cubic GeH4 [I-43m] | HSE06+D3 | computed smallest direct gap: 7.597 eV
cubic Cs2LiScCl6 [Fm-3m] | HSE | computed smallest direct gap: 5.398 eV
rhombohedral BeHgZn2Se4 [R3m], on the lattice of BeHgZn2S4 | CAM-B3LYP | computed smallest direct gap: 4.931 eV
Cs2RbIrO6 [Fm-3m] | HSE | computed smallest direct gap: 1.457 eV
monoclinic C7H4Cl2O [P21], +3% biaxial strain in the (001) plane | r²SCAN+D4 | computed smallest direct gap: 3.113 eV
alpha-cristobalite SiO2 [P41212], +4.5% shear strain between [001] and [100] | mBEEF | computed smallest direct gap: 6.246 eV; vs experiment: unstrained SiO2 (P42/mnm): optical gap = 8.75 eV (single crystal, 290 K, optical absorption threshold)
tetragonal La2MoO6 [I-42m] | HSE | computed smallest direct gap: 5.059 eV; vs experiment: band gap = 3.65 eV (powder, absorption edge from reflection spectrum)
orthorhombic YGeNO2 [Imma] | M05 | computed smallest direct gap: 3.764 eV
tetragonal Zr2Pd2InAs [I-42d] | GGA-PBEsol | computed smallest direct gap: 0.522 eV
rhombohedral C3H12GaN [R3m] | r²SCAN+D4 | computed smallest direct gap: 6.171 eV
Si5Ge6C [P3m1] | SOGGA11-X (remark: doubtful) | computed smallest direct gap: 0.996 eV
monoclinic BiS2 [C2/m], on the lattice of SbS2 | M08-HX | computed smallest direct gap: 3.345 eV
CdBeZn2S4 [I-42m] | HSE | computed smallest direct gap: 3.504 eV | median energy of the optical transitions: 7.518 eV
Pb2AgCuS2F2 [P-4m2] | GGA-PBEsol | computed smallest direct gap: 1.570 eV
rhombohedral Sn2LaTaO6 [R-3] | HSE | computed smallest direct gap: 3.672 eV | median energy of the optical transitions: 7.558 eV
monoclinic CsAg2AuS2 [C2/c], on the lattice of RbAg2AuS2 | r²SCANh | computed smallest direct gap: 2.629 eV
monoclinic Ga5P3As2 [C2], +2.25% shear strain between [010] and [001] | M05-2X | computed smallest direct gap: 4.471 eV; vs experiment: GaP0.6As0.4 (alloy, F-43m): smallest direct gap = 2.16 eV (polycrystal, 1e+17 carriers per cm³, 300 K, electroreflectance)
tetragonal K2HfClBr5 [I4mm] | GGA-PBEsol | computed smallest direct gap: 3.038 eV
trigonal Cd3SSe2 [P3m1] | HSE | computed smallest direct gap: 1.537 eV | hole mass (harmonic mean over directions): 0.349 m_e
Ba2TeSe [P4/mmm] | evGW0@r²SCAN | computed smallest direct gap: 2.172 eV
ZrSe3 [P21/m], +1.6% uniaxial strain along [001] | v2-sregTM | computed smallest direct gap: 0.758 eV
triclinic C12H10Cl2ZnN2O4 [P-1], +1.5% uniaxial strain along [100] | DD-PBE0 | computed smallest direct gap: 5.580 eV
orthorhombic C2N2S2Se [Pnma], +1.2% biaxial strain in the (001) plane | r²SCAN+D3(BJ)-ATM | computed smallest direct gap: 2.569 eV
rhombohedral Cd4BeSTe4 [R3m] | GW (G₀W₀@r²SCAN) | computed smallest direct gap: 1.390 eV